First-principles data

Compound, Space group, System, Method, Remark, Result, experiment
CrReO4, "P-43m, No. 215", -, DFT-PBEsol, "doubtful: the moment doesn't fit the electron count, so bands are partly filled on this k-mesh", maximum atom-resolved spin moment 2.925 Bohr magnetons, "CrReO4 (C2/m): ordered moment = 1.91 μB (for Cr, 2 K, neutron powder diffraction)"
Li4RhH4, I4/m, "(001) surface, 4.0 Å film", PET-MAD-S 1.6 (machine-learned potential), -, surface formation energy 0.60 J m⁻², -
ζ′-Au5Sn, -, -, AM05, -, electronic density of states near the Fermi level (within about 0.4 eV) 0.277 states/eV per atom, -
herzenbergite (tin monosulfide), -, "2D slab, 2 monolayers", HSE06@PBE, doubtful, theoretical E_g 1.73 eV, "SnS (Pnma): optical gap = 1.41 eV (film, 4 layers, 1.8 nm, optical absorbance)"